formula, symmetry, system, expt., method, remark, magnetic moment [μB/atom]
ordered CoGe0.5Si0.5, Pmma, -, -, PBEsol, -, 0.22
Fe6CGe2, P-62m, -, -, PBEsol+SOC, -, 1.30
LaCo2, Fd-3m, spins ferromagnetic, -, vdW-DF-C09, doubtful, 0.01
Cs2InCrI6, Fm-3m, -, -, r2SCAN+SOC, not the ground state, 0.30
VMo4S4Se6, P3m1, -, -, r2SCAN+rVV10, -, 0.07
MoCo3, R-3m, on the lattice of TaCo3, -, PBEsol, -, 0.20
Mn4N, Pm-3m, "+1.6% uniaxial strain along [111], other dimensions held", unstrained Mn4N (Pm-3m): saturation moment per atom 0.2 μB (0 K), r2SCAN, -, 2.83
W2MoVTe8, P3m1, -0.75% biaxial strain in the (0001) plane, -, HSE06, -, 0.08
FeCo4Ni2, R3m, -, -, PBEsol, -, 1.44
UAsS, I4/mmm, -, "UAsS (P4/nmm): saturation moment per atom 0.39 μB (4.2 K, spontaneous moment from easy-axis magnetisation)", LDA, -, 0.67
Ta3NbFe4Co4Ga4, P-43m, "+3% biaxial strain in the (111) plane, other dimensions held", -, PBEsol, -, 0.25
Ti4Mn3Ru, Pmmm, "-2.4% biaxial strain in the (001) plane, other dimensions held", -, PBEsol, -, 0.00
h-Fe3O4, Cmcm, at 15 GPa, "Fe3O4 (inverse spinel, Fd-3m) at ambient pressure: saturation moment per atom 0.586 μB (low temperature)", r2SCAN, not the ground state, 2.00
CdLa2MnO6, R-3, -, -, vdW-DF-cx, -, 0.30
VGaO3, R3c, -, -, v2-sregTM, -, 0.40
VMoF6, I4/mmm, -, -, HSE06, doubtful, 0.12
CuCoRhF6, P312, -, -, r2SCANh, -, 0.33
Co3Pt2Ni3, R-3m, -, -, r2SCAN, -, 1.13
Cs2IrF6, Fm-3m, -, -, vdW-DF-C09, -, 0.11
FeCdGe2As4, I-4, -, -, EV93, -, 0.47
VSn3SSe7, P3m1, -, -, HSE06+D3(BJ), -, 0.08
BaAuNiF6, C2, -, -, HLE16, "doubtful: the cells may be in different spin or electronic states, so their differences needn't come from the stated change", 0.11
Ni8Zn, I4/mmm, +2% uniaxial strain along [110], -, PBEsol, -, 0.41
PdCoPt2, P4/mmm, -, -, LDA, -, 0.70